Within GGA-PBEsol, Fe2CoNi (space group Pmmm) is found to have a near-Fermi-level density of states (DOS, window half-width ≈ 0.2 eV) of 1.453 states/eV per atom, an average electron speed at the Fermi level of 2.276 10⁵ m/s, a spin polarization near the Fermi level of 28.54 % and a largest on-site spin moment of 2.003 μB. ZrWN₂ (space group #164) was studied in PET-OMat-S (machine-learned potential), where its elastic modulus C44 equals 231.2 GPa, its VRH Poisson's ratio equals 0.226, its polycrystalline P-wave velocity equals 6.984 km/s, its transverse elastic wave velocity in the polycrystal equals 4.155 km/s and its Debye temperature derived from elastic moduli equals 612.4 K. Within GGA-PBEsol, In₂NAs (space group #156) ((0001) in-plane biaxial strain of -0.5%) is found to have a near-Fermi-level density of states (DOS, window half-width ≈ 0.2 eV) of 0.198 states/eV per atom, an elastic strain energy of 0.495 meV per atom and a mean biaxial stress (tension positive) of -0.667 GPa. Within GGA-PBE, HfTa2 (space group Fd-3m) (remark: doubtful) is found to have a density of states at the Fermi energy of 2.364 states/eV per atom. Measurements on SnO2 (P42/mnm) find a volume of 11.91 Å³/atom (diffraction). Within DFT-LDA, SnO₂ (space group #194) is found to have a mean atomic volume of 28.3 Å³ per atom. Measurements on Al2SiO5 (P-1) find a volume of 9.14 Å³/atom (diffraction). Al2SiO5 (space group C2/c) was studied in GGA-PBEsol, where its mean atomic volume equals 8.5 Å³ per atom. Within PBE+U, FeCo3Ni8O16 (space group R3m) is found to have a formation energy per atom of -1.24 eV/atom. In experiments on unstrained FeNi3 (Pm-3m), the ordered moment is 2.75 μB (for Fe, neutron diffraction). L12 FeNi3 (space group Pm-3m) (-1% biaxial strain in the (001) plane) was studied in GGA-PBEsol, where its near-Fermi-level density of states (DOS, window half-width ≈ 0.2 eV) equals 0.755 states/eV per atom, its spin polarization near the Fermi level equals -59.00 %, its largest on-site spin moment equals 2.818 μB, its elastic strain energy equals 2.062 meV per atom and its mean biaxial stress (tension positive) equals -3.146 GPa. TiTa₂Nb₅C₄ (space group #156) was studied in SevenNet-l3i5 (machine-learned potential), where its bulk modulus equals 201 GPa. Within DFT-LDA, Li2TiGeO5 (space group P4/nmm) (at 10 GPa) is found to have a harmonic average of the effective mass of holes over crystal directions of 1.353 m₀. Within RPBE, Cs₂ZrF₄Cl₂ (space group #123) is found to have a density of states at the Fermi energy of 0.426 states/eV per atom. Within SevenNet-0 (machine-learned potential), Na₂AgSbO₄ (space group #187) (remark: without LO-TO splitting) is found to have an ω_max(Γ) of 715 cm^-1. Within GGA-PBE, Co₄Ta₄Si₇ (space group #139) is found to have a net spin moment of 0.00 μB per atom. Within GGA-PBE, ZrGeSiO6 (space group P2) is found to have a mean atomic volume of 18.7 Å³ per atom. Within GGA-PBEsol, a freestanding sheet of SnCl₂ (lattice fixed to that of PbCl₂) is found to have a CBM depth below vacuum of 4.45 eV. Within GGA-PBEsol, TaBSi₂ (space group #156) is found to have an elastic modulus C44 of 67.21 GPa, a VRH Poisson's ratio of 0.318, a polycrystalline P-wave velocity of 5.906 km/s, a transverse elastic wave velocity in the polycrystal of 3.051 km/s and a Debye temperature derived from elastic moduli of 425.2 K.